First-principles data

Within LDA, InBi [Pm-3m] is found to have a V/N of 27.8 Å^3/atom. In the lab, InBi (P4/nmm) shows a volume of 29.88 Å³/atom (diffraction).

ScInAsCl [R3m, No. 160] was studied in optB88-vdW, where its V/N equals 30.1 Å^3/atom.

Sn [Pm-3m] was studied in MS2, where its V/N equals 27.6 Å^3/atom. When Sn (I41/amd) is measured, the volume is 27.05 Å³/atom (diffraction).

Within LDA, ScGe2SbS5 [P3m1, No. 156] is found to have a V/N of 20.2 Å^3/atom.

AlGaInP3 [Pmm2, No. 25] was studied in PET-OMat-S (machine-learned potential), where its V/N equals 22.6 Å^3/atom.

Sn2Cu3Au3 [Amm2, No. 38] was studied in PBE (remark: doubtful: it relaxed to a cell whose proportions differ from the given one's by over 8%), where its V/N equals 17.6 Å^3/atom.

Within PBE, CSi3 [P3m1, No. 156] is found to have a V/N of 15.1 Å^3/atom.

elemental manganese [Im-3m, No. 229] was studied in PBE, where its V/N equals 10.7 Å^3/atom. In experiments on Mn (I-43m), the volume is 12.21 Å³/atom (298 K, diffraction).

MoHfC2 [R-3m, No. 166] was studied in SevenNet-l3i5 (machine-learned potential), where its V/N equals 11.4 Å^3/atom.

lanthanum orthotantalate [R-3m, No. 166] was studied in CHGNet 0.3.0 (machine-learned potential), where its V/N equals 12.7 Å^3/atom. Experimentally, LaTaO4 (Cmc21) has a volume of 13.72 Å³/atom (diffraction).

Within PBE+U, Ti2FeNaO6 [P4mm, No. 99] is found to have a V/N of 13.3 Å^3/atom.

Within r²SCAN, PtRbCsI6 [F-43m, No. 216] (-0.8% biaxial strain parallel to (111)) is found to have a V/N of 41.5 Å^3/atom.

Within PBE, Ru2SrBaO6 [Amm2, No. 38] (under uniaxial strain of +2% in the [100] direction) is found to have a V/N of 13.0 Å^3/atom.

Within PBE, lutetium oxide chloride [P4/nmm, No. 129] (remark: doubtful) is found to have a V/N of 19.3 Å^3/atom.

Within PET-OMAD-S (machine-learned potential), AlIn3As4 [Cm, No. 8] (-1% biaxial strain parallel to (001)) is found to have a V/N of 26.5 Å^3/atom.

Al2Ga2Se3S [P3m1, No. 156] (under an applied pressure of 1.5 GPa) was studied in PET-OMAD-S+D3(BJ) (machine-learned potential), where its V/N equals 21.6 Å^3/atom.

Within PBE, MoW2O9 [Cmmm, No. 65] is found to have a V/N of 15.2 Å^3/atom.

Within PET-OMat-S (machine-learned potential), MnCdS2 [C2/m, No. 12] (+3% biaxial strain parallel to (001)) is found to have a V/N of 20.1 Å^3/atom.

Within EAM (force field), Cu2Mg [Fd-3m, No. 227] is found to have a V/N of 15.2 Å^3/atom. As measured, it has a volume of 14.42 Å³/atom (diffraction).

Pb2STe [P3m1] was studied in PBE, where its V/N equals 39.8 Å^3/atom.

silver diphosphide [P21/c, No. 14] was studied in PBE+D4, where its V/N equals 18.4 Å^3/atom. As measured, it has a volume of 18.76 Å³/atom (diffraction).

Ru4GeSi3 [R3] (+1.5% uniaxial strain along [0001]) was studied in PBE, where its V/N equals 13.7 Å^3/atom.

alpha-trimagnesium diantimonide was studied in PET-OMat-S (machine-learned potential), where its V/N equals 26.5 Å^3/atom. When it is measured, the volume is 26.18 Å³/atom (diffraction).

Zr2PbBaO6 [P4/mmm, No. 123] was studied in revPBE, where its V/N equals 15.2 Å^3/atom.

GaInS2 [P-6m2, No. 187] (under an applied pressure of 1 GPa) was studied in PBE+D3(BJ), where its V/N equals 23.2 Å^3/atom.

Pb3AuLa2Si3 [Amm2, No. 38] (under an applied pressure of 1 GPa) was studied in PBEsol, where its V/N equals 25.2 Å^3/atom.

Within PBEsol, In2AsSb [C222, No. 21] is found to have a V/N of 24.5 Å^3/atom.

Hg2FeBa2F10 [C2/m, No. 12] was studied in PBE+U, where its V/N equals 16.1 Å^3/atom.

Within PBEsol, L21 SnCoCu2 is found to have a V/N of 13.3 Å^3/atom.

ferroelectric LiNbO3 [R3c] was studied in PET-MAD-S 1.6 (machine-learned potential), where its V/N equals 10.5 Å^3/atom. In the lab, it shows a volume of 10.55 Å³/atom (diffraction).

Within RPBE, WV2Ge6 [C222, No. 21] is found to have a V/N of 15.6 Å^3/atom.

Within PBE, Ni4B3 [C2/c] (-3% biaxial strain in the (100) plane) is found to have a V/N of 8.2 Å^3/atom. As measured, unstrained Ni4B3 (C2/c) has a volume of 8.52 Å³/atom (diffraction).